According to r²SCAN, TiMgSb2O8 (Cmmm) has a shear modulus μ of 108 GPa and an E of 274 GPa. According to r²SCAN, RhSbTe (P2$_1$3) has a shear modulus μ of 73 GPa and an E of 180 GPa. At the r²SCAN level, PaFeSb (F-43m) shows a shear modulus μ of 57 GPa and an E of 143 GPa. At the r²SCAN level, SnGeO$_4$ (P2$_1$/c) shows a shear modulus μ of 118 GPa and an E of 302 GPa. At the r²SCAN level, ThAl$_4$C$_4$ (I4/m) shows a shear modulus μ of 113 GPa and an E of 279 GPa. In experiments on CrTaO4 (alloy, P42/mnm), the shear modulus is 107 GPa and the Young's modulus is 268 GPa. According to r2SCAN+U, CrTaO4 (Pmc21) has a shear modulus μ of 66 GPa and an E of 167 GPa. At the r²SCAN level, Li3In2GaTe6 (I-42d) shows a shear modulus μ of 13 GPa and an E of 33 GPa. According to r²SCAN, Sc2TiN3 (Immm) has a shear modulus μ of 186 GPa and an E of 443 GPa. At the r²SCAN level, NiMn$_5$N$_5$ (P4/nmm) shows a shear modulus μ of 116 GPa and an E of 288 GPa. According to r²SCAN, Mg4Ag3 (I4/mmm) has a shear modulus μ of 31 GPa and an E of 80 GPa. According to r²SCAN, Sr$_4$HfO$_6$ (R-3c) has a shear modulus μ of 52 GPa and an E of 132 GPa. According to r²SCAN, V$_5$Si$_3$B (P6$_3$/mcm) has a shear modulus μ of 155 GPa and an E of 376 GPa.